compound	space group	system	experiment	theory	remark	formation energy [eV per atom]
Fe<sub>2</sub>NiAl<sub>3</sub>	P4/mmm	-	-	RPA@PBEsol	doubtful: it includes the strain energy of another functional's geometry	-0.4
LiInGa<sub>4</sub>Se<sub>8</sub>	P-42m	-	-	DFT-r2SCAN	-	-0.8
Nb<sub>2</sub>W<sub>2</sub>S<sub>7</sub>Se	P3m1	-	-	rev-vdW-DF2	-	-1.0
tetragonal Co8Ru4W2NbTi	I4mm	-	-	SevenNet-l3i5 (machine-learned potential)	-	-0.1
Ag<sub>2</sub>ZnBr<sub>2</sub>I<sub>2</sub>	P1	-	-	DFT-PBEsol	-	-0.6
NaLaZr<sub>2</sub>O<sub>6</sub>	P4/mmm	-	-	DFT-PBEsol	-	-3.3
Ni<sub>2</sub>Ge<sub>2</sub>TeSe	P2<sub>1</sub>	-	-	PET-OMat-S (machine-learned potential)	-	-0.2
Hf<sub>2</sub>MnIr<sub>2</sub>NiAl<sub>2</sub>	P-4m2	-	-	DFT-HSE06	-	-0.7
TiSn<sub>2</sub>S<sub>6</sub>	R-3	-	-	r²SCAN+rVV10+SOC	doubtful: it includes the strain energy of another functional's geometry	-0.9
C<sub>18</sub>H<sub>10</sub>Cl<sub>2</sub>Sb<sub>2</sub>O<sub>4</sub>	P2<sub>1</sub>/c	-	-	optB86b-vdW	doubtful: it includes the strain energy of another functional's geometry	-0.1
YTiPd<sub>6</sub>	Pmm2	-	-	mBEEF	doubtful: it includes the strain energy of another functional's geometry	-0.7
Cu<sub>2</sub>BiAlSe<sub>4</sub>	I-42m	-	-	DFT-r2SCAN	-	-0.5
ZrTaHf<sub>6</sub>	Amm2	-	-	optB86b-vdW	-	0.1
Co<sub>2</sub>Ni<sub>3</sub>	I4/mmm	-	-	PET-OMat-S (machine-learned potential)	-	0.0
La4YZr3Bi2Sb2	C2	-	-	PET-OMat-S (machine-learned potential)	-	-0.7
GeZrTi<sub>2</sub>O<sub>8</sub>	P422	-	-	DFT-HSE06	doubtful: it includes the strain energy of another functional's geometry	-2.7
C<sub>6</sub>H<sub>12</sub>N<sub>2</sub>S<sub>4</sub>	P-1	-	-	r²SCAN+rVV10	doubtful: it includes the strain energy of another functional's geometry	-0.1
Co4Ni3	I4/mmm	-	-	DFT-PBEsol	-	0.0
Zr<sub>2</sub>CoRuSi<sub>2</sub>	C2/m	-	-	DFT-r2SCAN	-	-0.9
MnCo2Sn	Fm-3m	-	formation enthalpy = -62.41 kJ/mol (powder, 298 K, high-temperature direct synthesis calorimetry)	DFT (LDA)	doubtful: it includes the strain energy of another functional's geometry	0.0
Sr2Au10AlGa	P-4m2	-	-	DFT-r2SCAN	doubtful: it includes the strain energy of another functional's geometry	-0.5
Be<sub>2</sub>Zn<sub>3</sub>Se<sub>3</sub>Te<sub>2</sub>	R3m	-	-	TM	doubtful: it includes the strain energy of another functional's geometry	-0.5
Na<sub>2</sub>PbI<sub>4</sub>	Imma	-	-	PET-OMat-S (machine-learned potential)	-	-1.1
Sn<sub>2</sub>Pb<sub>3</sub>Si<sub>3</sub>	Amm2	-	-	revTPSS	-	0.4
RuGe	P6<sub>3</sub>/mmc	starting prototype: NiAs	-	RPA@r²SCAN	-	-0.1
Ba2CaRuS6	I4/m	-	-	DFT-PBEsol	-	-1.2
CaTiIrGa	F-43m	-	-	DFT-HSE06	-	-0.5
RbMgCuTe<sub>2</sub>	I-4m2	-	-	DFT-HSE06	-	-0.9
Sr<sub>2</sub>In<sub>2</sub>Bi	Cmmm	-	-	DFT-PBEsol	-	-0.6
CsMnI<sub>3</sub>	Pm-3m	-	-	DFT-HSE06	-	-1.3
Ag2CuSn	P4/mmm	-	-	OFR2	-	0.1
Ca3Ag3BiP2	P-6	-	-	MS2	-	-0.7